First-principles data

RhNiCu [P3m1] (at the lattice parameters of CoNiCu) was studied in vdW-DF2, where its density of states within about 0.2 eV of the Fermi level equals 1.133 states/eV per atom, its mean Fermi velocity equals 3.062 10⁵ m/s, its spin polarisation near the Fermi level equals -31.95 % and its largest spin moment on one atom equals 0.595 μB.

Within PBE, TaNbC2 [P-6m2] is found to have a density of states within about 0.2 eV of the Fermi level of 0.847 states/eV per atom.

MoIrCoNi [Pmmm] (on the lattice of NbIrCoNi) was studied in TPSS, where its density of states within about 0.2 eV of the Fermi level equals 1.074 states/eV per atom, its mean Fermi velocity equals 2.649 10⁵ m/s, its spin polarisation near the Fermi level equals 7.93 % and its largest spin moment on one atom equals 0.956 μB.

Within PBEsol, RhCo4Ag [P-6] is found to have a density of states within about 0.2 eV of the Fermi level of 0.838 states/eV per atom, a spin polarisation near the Fermi level of -66.80 % and a largest spin moment on one atom of 1.841 μB.

LiAg7 [Fm-3m] (+1.6% axial strain in the [110] direction) was studied in LDA, where its density of states within about 0.2 eV of the Fermi level equals 0.274 states/eV per atom, its energy relative to the unstrained cell equals 1.407 meV/atom and its uniaxial stress, positive in tension equals 1.699 GPa.

Pd2Co2SeSTe2 [P3m1] was studied in revTPSS, where its density of states within about 0.2 eV of the Fermi level equals 0.741 states/eV per atom.

Within PBEsol, L12 LaTl3 is found to have a density of states within about 0.2 eV of the Fermi level of 0.515 states/eV per atom, a mean Fermi velocity of 6.567 10⁵ m/s, a shear modulus (Hill average) of 22.14 GPa, a Young's modulus (Hill average) of 57.89 GPa, an elastic constant C11 of 73.02 GPa and an elastic constant C12 of 38.57 GPa.

Within LDA, orthorhombic RuB2 is found to have a density of states within about 0.2 eV of the Fermi level of 0.212 states/eV per atom.

Within PBEsol, Ni3Cu3Sn2 [Pmm2] is found to have a density of states within about 0.2 eV of the Fermi level of 0.509 states/eV per atom.

Within WC, MoRu4 [P-6m2] (biaxial ε∥ = -2%, (0001) plane) is found to have a density of states within about 0.2 eV of the Fermi level of 0.924 states/eV per atom.

Within PBE+D3(BJ), MgSiPAs [R3m] (+1.5% biaxial strain in the (0001) plane) is found to have a density of states within about 0.2 eV of the Fermi level of 0.355 states/eV per atom, a mean Fermi velocity of 3.114 10⁵ m/s, an energy relative to the unstrained cell of 1.839 meV/atom and a mean in-plane stress, positive in tension of 1.245 GPa.

L12 PtPd3 [Pm-3m] was studied in r²SCAN, where its density of states within about 0.2 eV of the Fermi level equals 1.839 states/eV per atom and its mean Fermi velocity equals 2.756 10⁵ m/s.

SbTaSe4 [P-6m2] (biaxial ε∥ = -1%, (0001) plane) was studied in PBE+D3(BJ), where its density of states within about 0.2 eV of the Fermi level equals 0.620 states/eV per atom, its energy relative to the unstrained cell equals 2.316 meV/atom and its mean in-plane stress, positive in tension equals -1.619 GPa.

Within SCAN, stannite Cu2MnSnS4 is found to have a density of states within about 0.2 eV of the Fermi level of 0.049 states/eV per atom, a spin polarisation near the Fermi level of 13.59 % and a largest spin moment on one atom of 4.236 μB. In the lab, it shows an ordered moment of 4.28 μB (single crystal, for Mn, 2 K, single-crystal neutron diffraction).

TaMoCo6 [P-6m2] (biaxial ε∥ = -2.25%, (0001) plane) was studied in r²SCAN, where its density of states within about 0.2 eV of the Fermi level equals 0.891 states/eV per atom, its energy relative to the unstrained cell equals 22.38 meV/atom and its mean in-plane stress, positive in tension equals -14.63 GPa.

Within PBE, VMoN2 [P-3m1] (biaxial ε∥ = +2.4%, (0001) plane) is found to have a density of states within about 0.2 eV of the Fermi level of 0.496 states/eV per atom and a mean Fermi velocity of 4.589 10⁵ m/s.

Within LDA, PtPdSi [Amm2] (biaxial ε∥ = +0.8%, (001) plane) is found to have a density of states within about 0.2 eV of the Fermi level of 0.218 states/eV per atom.

SrBaPb2S6 [I-42m] was studied in PBEsol (remark: doubtful), where its density of states within about 0.2 eV of the Fermi level equals 0.053 states/eV per atom.

Within revPBE, FeCo3 [P4/mmm] is found to have a density of states within about 0.2 eV of the Fermi level of 1.029 states/eV per atom, a mean Fermi velocity of 3.234 10⁵ m/s, a spin polarisation near the Fermi level of -60.36 % and a largest spin moment on one atom of 2.422 μB.

Within r²SCAN, PtPdCo2Ge4 [Pm] is found to have a density of states within about 0.2 eV of the Fermi level of 0.266 states/eV per atom.

GaGe [F-43m] (on the lattice of SnGe) was studied in vdW-DF-cx, where its density of states within about 0.2 eV of the Fermi level equals 0.754 states/eV per atom and its mean Fermi velocity equals 5.974 10⁵ m/s.

Hf2PdH2 [I4/mmm] was studied in PBE, where its density of states within about 0.2 eV of the Fermi level equals 0.677 states/eV per atom.

Within PBE, Li3Al2 [R-3m] (biaxial ε∥ = +1%, (0001) plane) is found to have a density of states within about 0.2 eV of the Fermi level of 0.200 states/eV per atom, an energy relative to the unstrained cell of 1.364 meV/atom and a mean in-plane stress, positive in tension of 1.290 GPa.

Within PBEsol, AlB2-type TaB2 (at 2 GPa) is found to have a density of states within about 0.2 eV of the Fermi level of 0.332 states/eV per atom and a mean Fermi velocity of 8.864 10⁵ m/s.

Within r²SCAN, HfTiSi2 [P21/m] (+2.4% biaxial strain in the (001) plane, other dimensions held) is found to have a density of states within about 0.2 eV of the Fermi level of 0.267 states/eV per atom and a mean in-plane stress, positive in tension of 8.177 GPa.

CoNiSn4 [R-3m] was studied in WC, where its density of states within about 0.2 eV of the Fermi level equals 0.373 states/eV per atom.

Within PBEsol, CaSrRu2O6 [Fm-3m] is found to have a density of states within about 0.2 eV of the Fermi level of 0.499 states/eV per atom, a spin polarisation near the Fermi level of 8.76 % and a largest spin moment on one atom of 1.119 μB.

Li3Mg3Ag2 [Amm2] was studied in PBE+D4, where its density of states within about 0.2 eV of the Fermi level equals 0.331 states/eV per atom.

TaNb2B2 [P4/mbm] (biaxial ε∥ = +1.5%, (001) plane) was studied in revTPSS, where its density of states within about 0.2 eV of the Fermi level equals 0.289 states/eV per atom.

Within AM05, Ta3CN2 [Amm2] is found to have a density of states within about 0.2 eV of the Fermi level of 0.220 states/eV per atom.

Within PBE, TiTa [P-3m1] is found to have a density of states within about 0.2 eV of the Fermi level of 1.420 states/eV per atom and a mean Fermi velocity of 2.987 10⁵ m/s.

Within PBEsol, Hf3Zr2CN4 [R3m] (biaxial ε∥ = +1%, (10-10) plane) is found to have a density of states within about 0.2 eV of the Fermi level of 0.308 states/eV per atom, an energy relative to the unstrained cell of 3.574 meV/atom and a mean in-plane stress, positive in tension of 5.007 GPa.